Calculated properties

Formula	Space group	expt.	Method	Bulk modulus B_0 [GPa]
WZ InP	-	InP (F-43m): bulk modulus 71 GPa (from measured elastic constants)	DFT (PBE)	61
GaIn3NSb3	Pmm2, No. 25	-	DFT (PBEsol)	56